1. trigonal Hg₂SSe [P3m1, #156], +1.2% biaxial strain in the (0001) plane: MACE-MPA-0 (machine-learned potential) cell volume per atom 29.5 Å^3/atom
2. monoclinic hafnium platinum sulfide (HfPtS₄) [P2/m, #10]: PBE+D3(BJ) hole eff. mass (directional harmonic avg.) 0.576 m₀
3. Pt2Pd2GeSi3 [Pm], -4.5% biaxial strain in the (001) plane: DFT-LDA calculated energy band gap 0.00 eV
4. rhombohedral Sn₄GeSi₃ [R3m, #160], +1% biaxial strain in the (0001) plane: DFT (PBEsol) cell volume per atom 27.6 Å^3/atom
5. 2H-SiGe: GFN1-xTB (tight binding) structural energy difference relative to the Cm form 31.60 meV atom⁻¹
6. CdHgSe2 [P3m1]: DFT (PBEsol) cell volume per atom 28.7 Å^3/atom
7. cubic scandium cadmium carbide (ScCd₃C) [Pm-3m, #221]: DFT (PBEsol) density of states within about 0.2 eV of the Fermi energy 0.437 states/eV per atom
8. rhombohedral zirconium tantalum carbide (ZrTaC₂) [R-3m, #166]: DFT (PBE) density of states within about 0.2 eV of the Fermi energy 0.258 states/eV per atom
9. rhombohedral cadmium metastannate [R32, #155]: SevenNet-l3i5 (machine-learned potential) bulk modulus B 138 GPa; vs lab value: CdSnO3 (phase not stated): bulk modulus = 185 GPa
10. Hf3ZrO8 [P-4m2], +1% biaxial strain in the (100) plane: DFT (PBEsol) c-axis lattice parameter 10.41 Å, volumetric mass density 9.429 g cm⁻³, mean nearest-neighbor separation 2.064 Å, smallest first-neighbour distance of hafnium 2.056 Å, maximum first-shell Hf–neighbour separation r_max 2.074 Å, out-of-plane strain ε⊥ for the (100) orientation -0.776 %
11. cubic aluminum gallium arsenide (Al₃GaAs₄) [P-43m, #215]: GW (G₀W₀@PBEsol) calculated energy band gap 1.79 eV; vs lab value: Ga0.25Al0.75As (alloy, F-43m): band gap = 2.0 eV (300 K, indirect, Schottky barrier photoresponse)
12. hcp rhenium [P6₃/mmc, #194], +0.8% uniaxial strain along [1-100]: DFT (PBE) length of lattice vector a 2.787 Å, c-axis lattice parameter 4.473 Å, volumetric mass density 20.66 g cm⁻³, mean nearest-neighbor separation 2.752 Å, smallest first-neighbour distance of rhenium 2.752 Å, maximum first-shell Re–neighbour separation r_max 2.787 Å; vs lab value: unstrained Re (P63/mmc): density = 21.1 g/cm³ (at STP); unstrained Re (hcp (A3), P63/mmc): a = 2.76, c = 4.45 Å (298 K)
13. tetragonal silver gallium vanadium telluride (Ag₂GaVTe₄) [I-4, #82]: DFT-LDA maximum atom-resolved spin moment 1.783 μB
14. GaSc4N5 [R3m]: DFT (PBE) (remark: doubtful) hole eff. mass (directional harmonic avg.) 2.226 m₀
15. orthorhombic GeSiO₄ [Cmmm, #65]: DFT (PBEsol) bulk modulus B 270 GPa
16. Ge3Si3N8 [C2], +2.4% uniaxial strain along [001], other dimensions held: DFT (PBEsol) mean nearest-neighbor separation 1.777 Å, smallest first-neighbour distance of germanium 1.845 Å, maximum first-shell Ge–neighbour separation r_max 1.881 Å
17. tetragonal hafnium zirconium titanium nitride (Hf₂ZrTi₂N₅) [I4/mmm, #139]: PET-OMat-S (machine-learned potential) E_form -1.77 eV per atom
18. monoclinic niobium dioxide [C2/m, #12]: DFT (PBE) cell volume per atom 13.8 Å^3/atom; vs lab value: NbO2 (I41/a): volume = 11.71 Å³/atom (diffraction)
19. monoclinic HfSi₄C₅ [Cm, #8]: PET-MAD-S 1.6 (machine-learned potential) frequency of the lowest Γ-point optical mode (negative values denote imaginary frequencies) 121.7 cm^-1
20. tetragonal barium strontium hafnium oxide (BaSrHf₂O₆) [P4/mmm, #123], +1% uniaxial strain along [110]: DFT (PBE) cell volume per atom 14.5 Å^3/atom
21. boron nitride, 2D slab, +1.2% uniaxial strain along a shortest lattice vector: Tersoff (force field) (remark: without LO-TO splitting) top zone-centre optical mode 1656 cm^-1
22. wurtzite AlN [P63mc], +1% biaxial strain in the (0001) plane: PBE0@PBE calculated energy band gap 6.02 eV; vs lab value: unstrained AlN (2H, P63mc): band gap = 6.2 eV (direct)
23. orthorhombic Ag₅CuBi₂ intermetallic [Pmm2, #25]: r2SCAN meta-GGA (remark: doubtful: it includes the strain energy of another functional's geometry) E_form 0.13 eV per atom
24. LaLuAl2O6 [R32], -1.2% biaxial strain in the (0001) plane: DFT (PBE) cell volume per atom 10.5 Å^3/atom
25. orthorhombic ZrHfGe₂O₈ [Pmm2, #25]: DFT (PBE) (remark: doubtful) hole eff. mass (directional harmonic avg.) 1.036 m₀
26. hexagonal Cu₂TeSe [P-6m2, #187]: DFT (PBE) length of lattice vector a 4.052 Å, c-axis lattice parameter 5.362 Å, volumetric mass density 7.265 g cm⁻³, mean nearest-neighbor separation 2.640 Å, smallest first-neighbour distance of tellurium 2.721 Å, maximum first-shell Te–neighbour separation r_max 2.721 Å
27. tetragonal calcium copper gallium phosphide (CaCuGaP₂) [I-4m2, #119]: PET-OMat-S (machine-learned potential) frequency of the lowest Γ-point optical mode (negative values denote imaginary frequencies) 92.81 cm^-1
28. CoPd [Fd-3m]: PET-OMat-S (machine-learned potential) energy relative to the R-3m ordering -0.270 meV atom⁻¹
29. monoclinic indium aluminum nitride (In₅Al₃N₈) [C2/m, #12], C2/m order with 50% unlike pairs: HSE06@PBE calculated smallest direct gap 2.344 eV
30. rhombohedral PZT 50/50 [R3m, #160]: HSE06 hybrid DFT (remark: doubtful: the step to a band edge, which was taken from another method's bands, may not hold here) calculated energy band gap 4.10 eV
31. CaFCl [F-43m], on the lattice of PbFCl: DFT-LDA frequency of the lowest Γ-point optical mode (negative values denote imaginary frequencies) -59.71 cm^-1, relative permittivity εr (electronic contribution, averaged over directions) 2.681, long-wavelength index of refraction (isotropic average) 1.637, ne − no 0.000; vs lab value: unstrained CaFCl (rorisite, P4/nmm): refractive index = 1.668 (at 589 nm, in the basal plane)
32. WHf2SiO8 [P3m1], at 8 GPa: MACE-MPA-0 (machine-learned potential) cell volume per atom 24.0 Å^3/atom